With PBEsol, with HSE06's band energies, we obtain for defect chalcopyrite cadmium thiogallate a share of electron resistivity from LA and TA phonon scattering (nearest 5%) of 5 %, an electron transport relaxation time τ_e of 38 fs, a mobility of electrons along the most favourable axis, calculated with full matrix elements of 280 cm² V⁻¹ s⁻¹, a magnitude of the thermoelectric power α for electron doping of 10¹⁸ cm⁻³ within that model of 270 μV K⁻¹, an electron density-of-states effective mass (HSE06) of 0.24 mₑ and a μ_e ⊥ c (tetragonal, trigonal or hexagonal) of 280 cm² V⁻¹ s⁻¹.

With r2SCAN meta-GGA, we obtain for orthorhombic sodium tantalate (Pnma, no. 62) a calculated electronic band gap of 3.23 eV. Experiment gives it a band gap of 4.0 eV (perovskite, powder, diffuse reflectance).

Calculations on arsenic (P63/mmc, no. 194) with r²SCAN+D4 yield a formation energy from the elements of 0.04 eV atom⁻¹. In the lab, As (yellow) shows a formation enthalpy of 14.6 kJ/mol (relative to gray arsenic).

With r2SCAN meta-GGA, we obtain for the (11-20) surface of CoAuO2 (P63/mmc) (no spin) a surface energy per unit area of 1.67 J/m^2.

With Boltzmann equation in PET-OMat, on a structure that the potential relaxed and DFT didn't, we obtain for Ti2VO5 (C2/c, no. 15) (temperature: 300) (remark: without scattering by spins) a mean lattice thermal conductivity κ_L at 300 K (BTE, machine learning potential) of 6.52 W/(m·K), a maximum directional lattice thermal conductivity κ_lat at T = 300 K (BTE with MLIP force constants) of 7.31 W/(m·K), a lattice thermal conductivity along the least conductive direction at 300 K (BTE, machine-learned potential) of 5.81 W/(m·K), a max-to-min anisotropy ratio of the phonon thermal conductivity at 300 K from BTE calculations with a machine-learned force field of 1.26, an orientation-averaged phonon thermal conductivity at 300 K excluding phonon-isotope scattering (BTE with MLIP force constants) of 6.53 W/(m·K) and a phonon thermal conductivity along a at 300 K from the BTE with MLIP force constants of 5.85 W/(m·K).

With phonons at Γ and the response to a field (r²SCAN+rVV10), we obtain for KLuZnTe3 (Cmcm, no. 63) a static dielectric constant ε_s (AMSET input) of 12.1 and an effective polar-mode energy E_po of 18 meV.

With r²SCAN+rVV10, we obtain for chalcopyrite magnesium silicon arsenide (I-42d, no. 122) a calculated minimum direct band gap of 1.43 eV. Experimentally, MgSiAs2 (I-42d) has a band gap of 1.83 eV.

With r²SCAN+rVV10, we obtain for the (10-11) surface plane of LaHg2 (P6/mmm, no. 191) a surface energy per unit area of 0.93 J/m^2.

Calculations on Pt3ZnB (R-3m) with r2SCAN meta-GGA yield a ρ(300 K) of 35.4 micro-ohm cm.

With Boltzmann equation in r²SCAN, we obtain for chalcopyrite silver aluminum telluride (temperature: 300) a Tr(κ_L)/3 at 300 K from DFT (r2SCAN) and the Boltzmann transport equation of 1.64 W/(m·K), a lattice thermal conductivity along the least conductive direction at 300 K (BTE, r2SCAN) of 1.59 W/(m·K), a ratio of κ_L in the most conductive direction to that in the least conductive at 300 K (Boltzmann transport, r²SCAN) of 1.04, an average phonon linewidth-to-frequency ratio at 300 K from the Boltzmann transport equation with r2SCAN of 2.55 % and a relative coherence contribution to the lattice thermal conductivity at 300 K (BTE, r2SCAN) of 4.90 %.

Calculations on antiperovskite Ti3InN with r²SCAN+rVV10 yield a crystal density of 6.18 g/cm^3, a formation energy ΔE_cp relative to the most competing phases of 27 meV atom⁻¹, an E_coh per atom of 5.45 eV atom⁻¹ and a density of states at the Fermi level of 0.44 per eV per atom. As measured, Ti3InN (Pm-3m) has a density of 6.15 g/cm³ (cubic, X-ray density).

With HSE06 hybrid DFT, we obtain for AgPd3S4 (Pm-3n) a calculated electronic band gap of 0.00 eV.

With r²SCAN+rVV10, we obtain for MnAu8 (I4/mmm, no. 139) a maximum atomic magnetic moment μ_max of 4.35 μ_B, a magnetisation μ_0M of 0.00 T, an absolute value of the spin polarization at E_F of 0.00 % and a lowest energy among non-FM spin configurations, referenced to FM of -22 meV per magnetic atom.

Calculations on AgZn2AlTe4 (I-42m, no. 121) with Boltzmann equation in r²SCAN yield a relative coherence contribution to the lattice thermal conductivity at 300 K (BTE, r2SCAN) of 1.82 %, a ratio of κ_L in the most conductive direction to that in the least conductive at 300 K (Boltzmann transport, r²SCAN) of 1.12, a lattice thermal conductivity along the least conductive direction at 300 K (BTE, r2SCAN) of 4.17 W/(m·K), an average phonon linewidth-to-frequency ratio at 300 K from the Boltzmann transport equation with r2SCAN of 1.35 % and a Tr(κ_L)/3 (r2SCAN, T = 300 K) of 4.51 W/(m·K).

Calculations on SrPt6As2 (Pa-3, no. 205) with DFT (PBEsol) yield a formation energy from the elements of -0.47 eV atom⁻¹.

Calculations on MgAl2SiN4 (Pmn21, no. 31) (temperature: 300) with Boltzmann equation in PET-MAD, on a structure that the potential relaxed and DFT didn't yield a proportion of lattice thermal conductivity due to interband phonon tunnelling at 300 K (Boltzmann transport, machine-learned interatomic potential) of 0.29 %, a 4ph share of the total scattering rate of heat-carrying phonons at 300 K (phonon BTE with an ML potential) of 2.0 %, a phonon mean-free-path at a normalised accumulated thermal conductivity of 0.5 at 300 K (Peierls–Boltzmann equation, ML interatomic potential) of 224.5 nm, a phonon thermal conductivity along a at 300 K from the BTE with MLIP force constants of 89.40 W/(m·K), a lattice contribution to the thermal conductivity along b at 300 K (Boltzmann transport, ML interatomic potential) of 91.91 W/(m·K) and a κ_L along c at 300 K (MLIP-BTE) of 94.09 W/(m·K).